Volume, by material and method

CsIOF4 (Pnma). Calculations give 19.38 Å³/atom with r2SCAN+rVV10 and 20.54 Å³/atom with DFT-r2SCAN. In the lab it is 20.71 Å³/atom (diffraction).

Mn4(C2O4)(PO4)2·2H2O (P21/c). Calculations give 11.43 Å³/atom with r2SCAN+U+rVV10. Experiment gives 11.57 Å³/atom (296 K, diffraction).

C3H7Br2NO2Pb (P21/c). Calculations give 12.54 Å³/atom with r2SCAN+rVV10. In the lab it is 12.67 Å³/atom (82 K, diffraction).

thorite (ThSiO4). Calculations give 13.06 Å³/atom with DFT (LDA), 13.52 Å³/atom with AFQMC on the volume (with the RPA's size correction), 13.48 Å³/atom with DFT-r2SCAN, 13.69 Å³/atom with LAK, 13.71 Å³/atom with DFT-PBE, 13.41 Å³/atom with DFT-HSE06, 13.4 Å³/atom with PBE0 and 13.35 Å³/atom with DFT-PBEsol. In the lab it is 13.45 Å³/atom (diffraction).